First-principles data

Crystal	Symmetry	System	Theory	Result	experiment
Mo1 O5 W1	No. 38	-	DFT (r2SCAN)	DOS within ~0.2 eV of E_F 0.290 states/eV per atom	-
Mn2 Se1 Te1	No. 10	uniaxial strain ∥ [001]: +3%	hybrid DFT (HSE06)	magnetic moment 0.00 Bohr magnetons per atom	-
Ge3 N8 Sn3	No. 6	biaxially strained by -2% in the (001) plane	DFT-LDA	theoretical VBM–CBM gap 0.95 eV	-
Hf2 O9 Sr3 Zr1	No. 123	-	SCAN	theoretical VBM–CBM gap 4.03 eV	-
Hg5 S1 Te4	No. 160	-	Stillinger-Weber (force field)	C44 13.97 GPa; Poisson's ratio ν_H in the Hill approximation 0.350; polycrystalline longitudinal sound velocity 2.879 km s⁻¹; transverse sound velocity v_t of the polycrystalline aggregate 1.384 km s⁻¹; Debye temperature derived from elastic moduli 146.3 K	-
O6 Pb1 Sn2 Sr1	No. 187	P = 6 GPa	DFT (r2SCAN)	(V − V_0)/V_0 -6.268 %	-
Ni1 Pt1 V1	No. 15	biaxially strained by -1.2% in the (001) plane	DFT (PBEsol)	V/N 12.4 Å³/atom	-
molybdenum phosphide	No. 187	biaxially strained by -0.8% in the (0001) plane	DFT-LDA	DOS within ~0.2 eV of E_F 0.355 states/eV per atom; average band velocity magnitude at E_F 6.715 10⁵ m/s; energy relative to the unstrained structure 2.225 meV per atom; mean in-plane stress σ_∥ (positive = tensile) -3.410 GPa	-
hcp lithium	No. 194	-	DFT (PBEsol)	density 0.574 g/cc; mean nearest-neighbor separation 3.049 Å; a 3.051 Å; length of lattice vector c 4.978 Å; Li-site bond length averaged over the 12 nearest neighbours 3.050 Å	density = 0.544 g/cm³ (hcp, 78 K, X-ray diffraction), a = 3.111 Å (alpha, hcp (Mg type), below 72 K)
Bi1 Br5 I1 Sb1	-	sheet	DFT (PBE)	theoretical VBM–CBM gap 2.48 eV	-
rock-salt silicon carbide	-	-	non-SCC DFTB (tight binding)	V/N 11.4 Å³/atom	SiC (51-layer polytype, R3m): volume = 10.34 Å³/atom (diffraction)
In1 N2 Y1	No. 123	using the YScN2 cell parameters	PET-MAD-S 1.6 (machine-learned potential)	C44 109.0 GPa	-
Ba6 Li1 N2 Na1	No. 187	+3% (0001) biaxial strain, out-of-plane dimension fixed	DFT (PBEsol)	DOS within ~0.2 eV of E_F 0.769 states/eV per atom; energy relative to the unstrained structure 6.169 meV per atom; mean in-plane stress σ_∥ (positive = tensile) 0.801 GPa	-
Co1 Fe2 H6 Y1	No. 38	-	DFT-LDA	DOS within ~0.2 eV of E_F 0.640 states/eV per atom; spin polarization around the Fermi energy -52.98 %; maximum atom-resolved spin moment 1.379 μB	-
Cd1 S6 Si2 Zn1	No. 146	+1.12% shear deformation between [11-20] and [1-100]	HSE06@PBE	theoretical VBM–CBM gap 2.37 eV	-
N2 Sc1 Y1	No. 8	-	DFT (PBE)	theoretical VBM–CBM gap 0.00 eV	-